How well do first-principles methods describe C18H10F12I2N2 (P-1)?

### Volume
| source | value | notes |
|---|---|---|
| r2SCAN+rVV10 | 11.59 Å³/atom | calculated |
| measured | 12.74 Å³/atom | 273 K, diffraction |